* Rb3V2Br9 (space group P63/mmc): r2SCAN+U+rVV10 elastic shear modulus 6.5 GPa, E-modulus 17.3 GPa, negative ratio of transverse to axial strain 0.33, ρ 4.15 g/cc, bulk modulus (K) 17.4 GPa, A^U 2.6
* LiMgPdSn-type VFeCoAl: DFT-r2SCAN elastic shear modulus 125 GPa, E-modulus 304 GPa, negative ratio of transverse to axial strain 0.22, ρ 6.80 g/cc, bulk modulus (K) 181 GPa, A^U 0.13
* La2FeN3 (space group Immm): DFT-r2SCAN elastic shear modulus 84.3 GPa, E-modulus 214 GPa, negative ratio of transverse to axial strain 0.27, ρ 6.96 g/cc, bulk modulus (K) 156 GPa, A^U 0.07
* Sm6Co2In (space group Immm): DFT-r2SCAN elastic shear modulus 21.3 GPa, E-modulus 55.7 GPa, negative ratio of transverse to axial strain 0.31, ρ 7.80 g/cc, bulk modulus (K) 47.5 GPa, A^U 0.14
* potassium perbromate (space group Pnma): DFT-r2SCAN elastic shear modulus 9.7 GPa, E-modulus 25.1 GPa, negative ratio of transverse to axial strain 0.29, ρ 3.09 g/cc, bulk modulus (K) 20.3 GPa, A^U 0.64
* LaFeGeN (space group P4/nmm): DFT-r2SCAN elastic shear modulus 62.6 GPa, E-modulus 160 GPa, negative ratio of transverse to axial strain 0.28, ρ 7.12 g/cc, bulk modulus (K) 121 GPa, A^U 0.43
* LaScMg2Ag4 (space group R-3m): DFT-r2SCAN elastic shear modulus 19.5 GPa, E-modulus 53.0 GPa, negative ratio of transverse to axial strain 0.36, ρ 6.41 g/cc, bulk modulus (K) 62.7 GPa, A^U 0.47
* Au4In3Sn2Sb (space group P3m1): DFT-r2SCAN elastic shear modulus 15.7 GPa, E-modulus 44.1 GPa, negative ratio of transverse to axial strain 0.41, ρ 10.4 g/cc, bulk modulus (K) 77.8 GPa, A^U 0.86
* Ca2Zn2P3 (space group C2/m): DFT-r2SCAN elastic shear modulus 46.1 GPa, E-modulus 113 GPa, negative ratio of transverse to axial strain 0.23, ρ 3.64 g/cc, bulk modulus (K) 68.2 GPa, A^U 0.28
* BaPt4In6 (space group I-42m): DFT-r2SCAN elastic shear modulus 50.4 GPa, E-modulus 129 GPa, negative ratio of transverse to axial strain 0.28, ρ 10.5 g/cc, bulk modulus (K) 97.8 GPa, A^U 0.15
* Y2Cu2Ge3 (space group Cmcm): DFT-r2SCAN elastic shear modulus 67.9 GPa, E-modulus 167 GPa, negative ratio of transverse to axial strain 0.23, ρ 6.83 g/cc, bulk modulus (K) 102 GPa, A^U 0.12
* Cu2MgO4 (space group Cmcm): DFT-r2SCAN elastic shear modulus 87.5 GPa, E-modulus 227 GPa, negative ratio of transverse to axial strain 0.30, ρ 5.59 g/cc, bulk modulus (K) 186 GPa, A^U 0.67
* BaYPd8B2 (space group P6/mmm): DFT-r2SCAN elastic shear modulus 52.2 GPa, E-modulus 138 GPa, negative ratio of transverse to axial strain 0.32, ρ 9.17 g/cc, bulk modulus (K) 130 GPa, A^U 0.26
* Mo2P3 (space group P-6m2): DFT-r2SCAN elastic shear modulus 104 GPa, E-modulus 262 GPa, negative ratio of transverse to axial strain 0.26, ρ 6.07 g/cc, bulk modulus (K) 171 GPa, A^U 0.30
* Mo2Te3Se (space group P-6m2): r2SCAN+rVV10 elastic shear modulus 30.9 GPa, E-modulus 74.5 GPa, negative ratio of transverse to axial strain 0.20, ρ 7.44 g/cc, bulk modulus (K) 34.8 GPa, A^U 2.3
* CaV2O6 (space group C2/c): DFT-r2SCAN elastic shear modulus 18.9 GPa, E-modulus 48.6 GPa, negative ratio of transverse to axial strain 0.29, ρ 2.75 g/cc, bulk modulus (K) 37.1 GPa, A^U 2.2 [experiment: CaV2O6 (C2/m): bulk modulus = 49.1 GPa (powder, high-pressure synchrotron X-ray diffraction)]
* Sm-type thulium: DFT-r2SCAN elastic shear modulus 31.8 GPa, E-modulus 77.4 GPa, negative ratio of transverse to axial strain 0.22, ρ 9.26 g/cc, bulk modulus (K) 45.3 GPa, A^U 0.19 [experiment: Tm (P63/mmc): Young's modulus = 74 GPa (CRC handbook value); Tm (hcp, P63/mmc): shear modulus = 30.4 GPa (300 K), Poisson's ratio = 0.213, bulk modulus = 44.5 GPa (300 K, adiabatic); Tm (hexagonal, P63/mmc): density = 9.31 g/cm³ (298 K)]
* Ba2Pd7 (space group R-3m): DFT-r2SCAN elastic shear modulus 33.7 GPa, E-modulus 90.7 GPa, negative ratio of transverse to axial strain 0.35, ρ 9.38 g/cc, bulk modulus (K) 97.9 GPa, A^U 0.21
* Sc2NiAu (space group P4/mmm): DFT-r2SCAN elastic shear modulus 39.4 GPa, E-modulus 106 GPa, negative ratio of transverse to axial strain 0.35, ρ 8.20 g/cc, bulk modulus (K) 116 GPa, A^U 0.15
* Sc8P3NS3 (space group R-3m): DFT-r2SCAN elastic shear modulus 68.1 GPa, E-modulus 165 GPa, negative ratio of transverse to axial strain 0.21, ρ 3.38 g/cc, bulk modulus (K) 96.3 GPa, A^U 0.37
* gray arsenic: r2SCAN+rVV10 elastic shear modulus 28.7 GPa, E-modulus 70.5 GPa, negative ratio of transverse to axial strain 0.23, ρ 5.67 g/cc, bulk modulus (K) 27.9 GPa, A^U 5.7 [experiment: Young's modulus = 75.8 GPa, density = 5.73 g/cm³ (gray arsenic (α)), bulk modulus = 41.2 GPa (single crystal, single-crystal X-ray diffraction in helium at room temperature)]
* NiAuZn2 (space group I4/mmm): DFT-r2SCAN elastic shear modulus 44.5 GPa, E-modulus 122 GPa, negative ratio of transverse to axial strain 0.37, ρ 11.8 g/cc, bulk modulus (K) 154 GPa, A^U 1.3
* Ca3YRhO6 (space group R-3c): DFT-r2SCAN elastic shear modulus 57.7 GPa, E-modulus 150 GPa, negative ratio of transverse to axial strain 0.30, ρ 4.85 g/cc, bulk modulus (K) 124 GPa, A^U 1.0
* CaLaMg4Pt2 (space group Amm2): DFT-r2SCAN elastic shear modulus 27.5 GPa, E-modulus 71.2 GPa, negative ratio of transverse to axial strain 0.30, ρ 5.99 g/cc, bulk modulus (K) 58.0 GPa, A^U 0.49
* MgPd5 (space group C2/m): DFT-r2SCAN elastic shear modulus 50.7 GPa, E-modulus 137 GPa, negative ratio of transverse to axial strain 0.35, ρ 10.2 g/cc, bulk modulus (K) 157 GPa, A^U 1.1
* BaCa2LaNi (space group P4/mmm): DFT-r2SCAN elastic shear modulus 14.9 GPa, E-modulus 37.4 GPa, negative ratio of transverse to axial strain 0.25, ρ 3.70 g/cc, bulk modulus (K) 24.9 GPa, A^U 0.66
* SrMgV(PO4)2 (space group P-1): r2SCAN+U elastic shear modulus 41.9 GPa, E-modulus 107 GPa, negative ratio of transverse to axial strain 0.28, ρ 3.74 g/cc, bulk modulus (K) 73.9 GPa, A^U 1.5
* Fe2Ni3Pd2 (space group C2/m): DFT-r2SCAN elastic shear modulus 63.0 GPa, E-modulus 170 GPa, negative ratio of transverse to axial strain 0.35, ρ 9.60 g/cc, bulk modulus (K) 188 GPa, A^U 1.9
* La5YAs6 (space group C2/m): r2SCAN+rVV10 elastic shear modulus 46.1 GPa, E-modulus 114 GPa, negative ratio of transverse to axial strain 0.24, ρ 5.96 g/cc, bulk modulus (K) 73.2 GPa, A^U 0.73
* NbVW4 (space group P4/mmm): DFT-r2SCAN elastic shear modulus 120 GPa, E-modulus 313 GPa, negative ratio of transverse to axial strain 0.31, ρ 15.5 g/cc, bulk modulus (K) 274 GPa, A^U 0.16
* VSbF10 (space group P-1): r2SCAN+rVV10 elastic shear modulus 6.8 GPa, E-modulus 17.8 GPa, negative ratio of transverse to axial strain 0.30, ρ 3.52 g/cc, bulk modulus (K) 14.0 GPa, A^U 2.5
* Ti2FeGa (space group P4/mmm): DFT-r2SCAN elastic shear modulus 66.5 GPa, E-modulus 171 GPa, negative ratio of transverse to axial strain 0.28, ρ 6.28 g/cc, bulk modulus (K) 131 GPa, A^U 0.32